DFT results

According to r²SCAN, oxygen-site carbon (site 1 of 4) in grossite CaAl4O7 (on 1 of 28 sublattice sites) has a substitution energy E_sub of 8.85 eV.
According to HSE06, the (010) surface plane of TlCdBr3 (Pnma, orthorhombic) (4.1 Å thick film) has a calculated energy gap of 4.71 eV.
At the r²SCAN level, the (100) surface of Co3Pd (I4/mmm) (3.6 Å film) shows an electronic DOS in a window of about ±0.2 eV centered on the Fermi energy of 0.767 states/eV per atom, a spin polarization near the Fermi level of -62.55 % and a largest atomic spin magnetic moment of 2.121 μB.
At the rVV10 level, Hf3TaS2TeSe5 (Pm, monoclinic) shows a compression modulus of 34 GPa.
According to r²SCAN, arsenic-site sulfur in ordered AlP0.5As0.5 (P-6m2, hexagonal) (on 1 of 9 sublattice sites) has an a of 3.655 Å, a c of 5.848 Å, a ⟨d⟩ from the doped site to its 6 NNs of 2.610 Å and a ΔV_atom/V_atom of -0.533 %.
According to GGA-PBEsol, the (001) surface plane of Hf2Sn (I4/mmm, tetragonal) (14.4 Å thick film) has a surface formation energy of 2.74 J m⁻².
At the HSE06 level, Cs2SnBrCl3I2 (Fmm2, orthorhombic) shows a mean nearest-neighbour (NN) separation for chlorine of 2.466 Å.
According to PET-OMAD-S (machine-learned potential), Mo2OsTe4 (P-1, triclinic) has a formation energy of -0.16 eV atom⁻¹.
At the r²SCAN level, NaCrSe2 (R3m, rhombohedral) shows a magnetic moment of 0.75 μB per atom. Experimentally, NaCrSe2 (R-3m) has a saturation moment per atom of 0.75 μB (single crystal, in a saturating field, 2 K, SQUID magnetometry).
At the GGA-PBEsol level, a neutral silicon-on-carbon antisite in Ti4GaSiC2 (P-6m2, hexagonal) (periodic cell with 32 atoms) shows an electronic DOS in a window of about ±0.4 eV centered on the Fermi energy of 0.390 states/eV per atom.
At the r²SCAN level, germanium-site aluminum in ordered Hf0.5Ti0.5Ge0.25Si1.75 (C2, monoclinic) (on 1 of 4 sublattice sites) shows an electronic DOS in a window of about ±0.4 eV centered on the Fermi energy of 0.329 states/eV per atom.
At the GGA-PBEsol level, aluminum-site zinc in Sr2FeAlO6 (P4/mmm, tetragonal) (on 1 of 4 sublattice sites) shows a substitution energy E_sub of 5.91 eV.
At the rSCAN level, nickel-site zinc in Ni4CuIn (F-43m, cubic) (on 1 of 16 sublattice sites) (remark: not the ground state; doubtful) shows an electronic DOS in a window of about ±0.4 eV centered on the Fermi energy of 0.926 states/eV per atom.
At the LDA level, zirconium-site tungsten in HfZrCGe (P-6m2, hexagonal) (on 1 of 8 sublattice sites) shows an electronic DOS in a window of about ±0.4 eV centered on the Fermi energy of 0.397 states/eV per atom.
According to HSE06, ordered Hg0.4Zn0.6S (Cm, monoclinic) has a calculated maximum gap around the Fermi energy of 1.768 eV and a calculated E_LUMO − E_HOMO of 1.768 eV.
At the r²SCAN level, TiMnRuAl (F-43m, cubic) shows an electronic DOS in a window of about ±0.2 eV centered on the Fermi energy of 0.921 states/eV per atom, a ⟨v_F⟩ of 1.895 10⁵ m/s, a spin polarization near the Fermi level of -86.18 % and a largest atomic spin magnetic moment of 2.579 μB.